Computed values

compound, space group, case, theory, result, experiment
Al2AsSb, P-4m2, -, AM05, calculated minimum direct energy gap 0.691 eV, -
wurtzite cadmium(II) sulfide, -, -, Stillinger-Weber (force field), cell volume per atom 24.8 A^3/atom, volume = 25.12 Å³/atom (diffraction)
trigonal tin(IV) oxide, P3121, -, HSE06@PBE, calculated minimum direct energy gap 3.044 eV, SnO2 (P42/mnm): band gap = 3.7 eV (n-type)
monoclinic Li4ZrCO6, C2, at 16 GPa, GGA-PBEsol, calculated band-gap energy 4.24 eV, -
rhombohedral ZnInAlO4, R3m, -, r²SCAN, ΔHf -2.29 eV atom⁻¹, -
tetragonal LaPd2Ge2, I4/mmm, -, GGA-PBEsol, DOS within ~0.2 eV of EF 0.567 states/eV per atom, -
SnGeSi4, Cm, +2.4% uniaxial strain along [100], MACE-MPA-0 (machine-learned potential), cell volume per atom 25.1 A^3/atom, -
diamond cubic elemental silicon, Fd-3m, -, GW (G₀W₀@PBE), calculated minimum direct energy gap 3.201 eV, smallest direct gap = 3.4 eV (300 K)